1. Cs3LaF6 (space group Ia-3, no. 206), (111) surface: r2SCAN+rVV10 ionisation energy 7.1 eV
2. La3Bi5O12 (space group I-43m, no. 217): HSE06 with spin-orbit coupling difference between the direct and fundamental band gaps (HSE06+SOC) 0.00 eV, decrease in the HSE06 bandgap on including SOC 0.09 eV
3. LiAgZn4Al2O8 (space group Pc, no. 7), (001) surface: r2SCAN surface formation energy 1.1 J/m^2
4. AgMg2ScTe4 (space group I-42m, no. 121): r2SCAN formation energy from the elements -0.9 eV per atom
5. KSbP2S6 (space group P21): HSE06 calculated energy gap 3.2 eV [measured: band gap 2.9 eV (powder, 295 K, UV-vis diffuse reflectance)]
6. Sr3La2Pb3 (space group P63/mcm): r2SCAN total magnetic moment per atom 0.0 μB per atom
7. InTa6C3Se6 (space group P-31m, no. 162): r2SCAN total magnetic moment per atom 0.0 μB per atom
8. LiCuMgSnS4 (space group Pc, no. 7): HSE06 volume per atom 22 Å3/atom
9. Ba3Rh2O9 (space group R-3c, no. 167): r2SCAN volume per atom 14 Å3/atom
10. Ca3Pr22C8Br40 (space group P-1, no. 2): r2SCAN+rVV10 K0 28 GPa
11. MoCo2Zn (space group Fm-3m, no. 225), (110) surface: r2SCAN surface formation energy 2.5 J/m^2
12. CaHf2N3 (space group Fddd): r2SCAN ρ_calc 9.86 g cm⁻³, energy above the convex hull of competing phases 17 meV atom⁻¹, E_coh per atom 6.71 eV per atom, D(EF) 0.18 per eV per atom
13. MgMnTeO6 (space group P312), (0001) surface, another cut: r2SCAN+U (remark: may be polar) surface formation energy 1.7 J/m^2
14. Na2MgSbI (space group P4/nmm, no. 129): optB86b-vdW ρ_calc 3.54 g cm⁻³, energy above the convex hull of competing phases 18 meV atom⁻¹
15. Cs3Sc4Se8 (space group R-3m, no. 166): r2SCAN+rVV10 formation energy from the elements -1.8 eV per atom
16. Sn16OTe15 (space group Im-3m), compare: mixture: PBEsol volume V from the PBE functional revised for solids (PBEsol) 30.07 Å3/atom, PBEsol formation enthalpy ΔHf at 0 K -0.268 eV per atom
17. YZrRe3Os (space group P-6m2, no. 187), (20-21) surface: r2SCAN surface formation energy 2.7 J/m^2
18. SrHgS2 (space group R-3m): derived from HSE06, and from the study of doping limits (r2SCAN, against HSE06's band edges) doping-limit window width 2.69 eV
19. BaMg2Ga2N4 (space group P4/m): r2SCANh total magnetic moment per atom 0.0 μB per atom
20. LiLa3MgO6 (space group R-3c, no. 167): r2SCAN K0 124 GPa
21. Gd2MgHfO6 (space group Ibca, no. 73), (111) surface: r2SCAN semilocal EA 1.98 eV, depth of the valence band maximum below the vacuum level in semilocal DFT 5.92 eV
22. W3C2 (space group P31m, no. 157): r2SCAN K0 356 GPa
23. RaNbO3 (space group Pm-3m, no. 221): r2SCAN+rVV10 K0 186 GPa
24. NaAl2SnP3 (space group R3m): HSE06 calculated energy gap 1.6 eV